DFT results

cubic In2Cu (space group Fm-3m), under uniaxial strain of -0.8% in the [001] direction by DFT-LDA => average DOS within approximately ±0.2 eV of the Fermi level 0.324 states/eV per atom, ⟨vF⟩ 12.97 10⁵ m/s, E_strain 0.493 meV/atom, longitudinal stress in uniaxial tension (+) or compression (−) -0.997 GPa
yttrium(III) iodide (YI3), free-standing 2D crystal by HSE06 hybrid DFT => computed band-gap energy 4.2 eV
trigonal InGaAl2P4 (space group P3m1), ordered P3m1 structure with 10% unlike-atom pairs by r2SCAN meta-GGA (remark: doubtful: it includes the strain energy of another functional's geometry) => total energy with respect to the P3m1 configuration with 40% unlike-atom pairs -0.238 meV/atom
hexagonal Ge3Si (space group P-6m2), under uniaxial strain of -1% in the [0001] direction by DFT (PBEsol) => mean transverse strain ε_trans 0.165 %
1T-hafnium diselenide (space group P-3m1), shear strain of +0.75% between the [11-20] and [0001] directions by PET-MAD-S 1.6+D3(BJ) (machine-learned potential) => min. optical phonon freq. at Γ (imag. as negative) 110.3 cm-1
orthorhombic PtCoNiSi6 (space group Imm2) by r2SCAN meta-GGA => average DOS within approximately ±0.2 eV of the Fermi level 0.151 states/eV per atom
trigonal Al6PAs2Sb3 (space group P3m1) by r2SCAN meta-GGA => elastic tensor component C33 135.1 GPa, elastic tensor component C44 33.20 GPa, Poisson's ratio from the Hill-averaged bulk and shear moduli 0.256, empirically predicted hardness HV 5.740 GPa, longitudinal wave velocity of the polycrystalline aggregate 5.509 km/s, transverse acoustic velocity vT in polycrystalline form 3.155 km/s
hexagonal ZrSiC2 (space group P6_3mc), -3% (10-10) biaxial strain by HSE06@PBE (remark: doubtful: the k-points may have missed a band edge, or a crossing of bands) => computed minimum direct band gap 1.658 eV
MgO (space group Fm-3m), +2% uniaxial strain along [111] by r2SCAN meta-GGA => hole effective mass (harmonic mean over directions) 0.893 m₀
trigonal cadmium germanium arsenide (CdGeAs2) (space group P3m1), at a pressure of 2 GPa by DFT-LDA => computed band-gap energy 0.0 eV; vs observed: CdGeAs2 (I-42d) at ambient pressure: band gap 0.57 eV
tetragonal Al2GaAs3 (space group I-4m2) by GFN1-xTB (tight binding) => atomic volume 22 Å³/atom
orthorhombic TaW2 (space group Fmmm), under uniaxial strain of +2% in the [100] direction by DFT (PBEsol) => longest Ta bond length in the first coordination shell 2.790 Å, mean transverse strain ε_trans -0.575 %
tetragonal IrAgNiAl9 (space group P4mm) by DFT (PBEsol) => atomic volume 15 Å³/atom
orthorhombic Fe2RhCo (space group Cmcm), +1.5% (001) biaxial strain by DFT (PBE) => magnetic moment per atom 2.2 μB per atom
orthorhombic silicon carbide (SiC) (space group Imm2) by DFT (PBEsol) => mass density 3.153 g/cm^3, average nearest-neighbour interatomic distance 1.803 Å, a-axis lattice constant 2.881 Å, lattice parameter b 3.097 Å, unit-cell edge length c 14.20 Å, average of the 4 shortest interatomic distances from the C site 1.813 Å; vs observed: SiC (moissanite (hexagonal), P63mc): density 3.2 g/cm³
cubic palladium diarsenide (PdAs2) (space group Pa-3) by MACE-MPA-0 (machine-learned potential) => min. optical phonon freq. at Γ (imag. as negative) 85.28 cm-1
tetragonal CdZnS2 (space group P-4m2) by r2SCAN meta-GGA => atomic volume 22 Å³/atom
monoclinic IrNi3Ge2Si2 (space group Pm), under biaxial strain of +3% in the (001) plane, other dimensions fixed by DFT (PBE) => average DOS within approximately ±0.2 eV of the Fermi level 0.331 states/eV per atom, E_strain 26.55 meV/atom, mean in-plane stress (negative in compression) 9.598 GPa
trigonal HfTeSe (space group P-3m1), shear strain of +1.5% between the [1-100] and [11-20] directions by optB88-vdW => computed band-gap energy 0.0 eV
Cd3S2Se (space group I-4m2) by MACE-MPA-0 (machine-learned potential) => min. optical phonon freq. at Γ (imag. as negative) 39.97 cm-1
Ga3AlN4 (space group P3m1) by PET-OMAD-S (machine-learned potential) => atomic volume 11 Å³/atom
LiO4I, sheet by DFT (PBEsol) => VBM depth below vacuum 8.5 eV
orthorhombic V2TaNbO8 (space group Imm2), under uniaxial strain of -0.8% in the [010] direction by DFT (PBE) => average DOS within approximately ±0.4 eV of the Fermi level 0.375 states/eV per atom, spin polarization ratio near the Fermi energy 93.45 %, highest spin moment of any atom 1.747 μ_B, E_strain 0.984 meV/atom, longitudinal stress in uniaxial tension (+) or compression (−) -3.178 GPa
rhombohedral germanium monotelluride, -0.8% (0001) biaxial strain by DFT (PBEsol) => strain along the (0001) plane normal 0.737 %
rhombohedral Sc2Y (space group R-3m) by DFT (PBE) => computed band-gap energy 0.0 eV
hexagonal SiGe (space group P-6m2) by GFN1-xTB (tight binding) => elastic tensor component C44 28.75 GPa
tetragonal Ni2RhAl3 (space group P4/mmm), at the lattice parameters of Ir2RhAl3 by DFT (PBEsol) => average DOS within approximately ±0.2 eV of the Fermi level 0.438 states/eV per atom
tetragonal SnCuS2 (space group P4mm) by rev-vdW-DF2 => average DOS within approximately ±0.2 eV of the Fermi level 0.359 states/eV per atom, ⟨vF⟩ 5.907 10⁵ m/s
cubic indium(III) arsenide (space group F-43m) by HSEsol => computed minimum direct band gap 0.317 eV; vs observed: band gap 0.35 eV (zincblende, 298 K, direct)
trigonal InGaN2 (space group P3m1), +2% (10-10) biaxial strain by PET-OMat-S (machine-learned potential) => min. optical phonon freq. at Γ (imag. as negative) 108.0 cm-1
rhombohedral Cs3LuCl3Br3 (space group R3m), at a pressure of 1 GPa by DFT (PBEsol) => atomic volume 39 Å³/atom
LaCuOSe (space group P4/nmm) by DFT (PBEsol) => atomic volume 17 Å³/atom; vs observed: volume 18.19 Å³/atom (diffraction)